We ran r²SCAN+rVV10 on the (100) ZnMg₃O₄ surface (P4/nmm) (6.0 Å film) and found that its VBM depth below vacuum is 4.68 eV.
We ran r²SCAN+D3(BJ) on the (110) NH₄At surface (P-43m) (15.4 Å film) and found that its VBM depth below vacuum is 5.09 eV.
We ran HSE06 on the (010) Bi₂Pb₂RbCs surface (Imm2) (7.0 Å film) and found that its VBM depth below vacuum is 3.66 eV.
We ran LDA on the (100) Hg₂SiS₄ surface (I-42m) (8.7 Å film) and found that its VBM depth below vacuum is 6.38 eV.
We ran r²SCAN+rVV10 on the (001) SnO₂ surface (Fd-3m) (8.9 Å film) and found that its VBM depth below vacuum is 6.54 eV. In the lab, SnO2 (rutile, P42/mnm) shows an ionisation energy of 8.5 eV.
We ran r2SCAN on a slab model of the (010) surface of MgTe (about 14 Å thick, with Se for the outermost Te) and found that its VBM depth below vacuum is 5.90 eV.
When a two-dimensional structure of Mo₂HfO₈ (P-3m1) (2 layers) is calculated with MS0, the VBM depth below vacuum is 9.11 eV.
We ran r2SCAN on the (100) SnCrO₄ surface (I-4m2) (7.6 Å film) and found that its VBM depth below vacuum is 5.84 eV.